First-principles data

PET-MAD-S 1.6 (machine-learned potential) run on LiBi4Nb3O14 in C2/c, +1.5% shear strain between [001] and [010] finished: energy relative to the unstrained cell = 0.499 meV/atom, shear stress = 0.771 GPa
PET-OMat-S (machine-learned potential) run on RuPN in Cm finished: transverse speed of sound in a polycrystal = 4.553 km/s, elastic Debye temperature = 662.5 K
MS0 run on Ga4NAs3 in Cm, external pressure of 5 GPa finished: density of states within about 0.2 eV of the Fermi level = 0.030 states/eV per atom
HISS run on Ta2Se3 in P21/m, +1.5% biaxial strain in the (001) plane finished: density of states within about 0.2 eV of the Fermi level = 0.230 states/eV per atom, energy relative to the unstrained cell = 4.488 meV/atom, mean in-plane stress, positive in tension = 2.249 GPa
N12 run on In4AgCuAu2Te8 in Amm2, biaxially strained by +2% in the (001) plane finished: volume = 33 Å³/atom
DFT-LDA run on Pd2Cu7La3 in R-3m finished: density of states within about 0.4 eV of the Fermi level = 0.587 states/eV per atom
DFT (PBEsol) run on HfSrO3 in P63/mmc finished: mean electron mass = 0.56 m_e
DFT (PBEsol) run on Al2CuCo in Imm2 finished: volume = 12 Å³/atom
optB88-vdW run on SnInAu6 in Cmmm (remark: doubtful: it includes the strain energy of another functional's geometry) finished: energy of formation = -0.1 eV/atom
PET-MAD-S 1.6 (machine-learned potential) run on ZnPbS2 in P3m1 finished: elastic constant C11 = 73.73 GPa, elastic constant C12 = 33.15 GPa, elastic constant C13 = 21.28 GPa, elastic constant C33 = 53.35 GPa, elastic constant C44 = -30.03 GPa
DFT (PBEsol) run on V2AgO6 in P-1, at 8 GPa finished: computed band gap = 0.0 eV
r2SCAN+rVV10 run on In4PbGe3Te4 in Pm, +2.25% biaxial strain in the (001) plane finished: mean in-plane stress, positive in tension = 1.627 GPa
optB86b-vdW run on Cu2CaO3 in Pmmn, (001) plane strained biaxially by +1%, remaining dimensions unchanged finished: density of states within about 0.4 eV of the Fermi level = 0.293 states/eV per atom
r2SCAN+D3(BJ) run on Pt3SeS3Te2 in P3m1 finished: energy of formation = -0.4 eV/atom
r2SCAN meta-GGA run on ZrNbCN in Pmma, +0.5% biaxial strain in the (001) plane finished: longest distance from C to its first shell of neighbours = 2.312 Å, strain normal to the (001) plane = -0.279 %
CHGNet 0.3.0 (machine-learned potential) run on CuPtCo3 in R3m, external pressure of 2.5 GPa finished: volume = 12 Å³/atom
GLLB-SC run on ZrSrBaS4 in P21/m finished: computed smallest direct gap = 4.506 eV
r2SCAN meta-GGA run on In4IrHf5 in P4/mmm finished: energy of formation = -0.4 eV/atom
DFT (PBEsol) run on CaSrSSe in R3m finished: elastic constant C33 = 88.53 GPa, elastic constant C44 = 42.62 GPa, Poisson's ratio (Hill average) = 0.233, longitudinal speed of sound in a polycrystal = 5.076 km/s, transverse speed of sound in a polycrystal = 2.997 km/s, elastic Debye temperature = 333.7 K
DFT (PBEsol) run on rutile MnO2, biaxially strained by -0.75% in the (001) plane finished: volume = 9 Å³/atom; vs observed: unstrained MnO2 (P42/mnm): volume 9.25 Å³/atom (diffraction)
MACE-MPA-0 (machine-learned potential) run on PbSn3Ag2As6 in P1 finished: energy of formation = 0.0 eV/atom
AM05 run on Zn2Si in Fm-3m finished: computed band gap = 0.0 eV
r2SCAN meta-GGA run on Hg4ZnSeTe4 in Imm2 finished: volume = 33 Å³/atom
evGW0@r2SCAN run on GaAl3BP5 in R3m, +1% biaxial strain in the (10-10) plane finished: computed band gap = 2.0 eV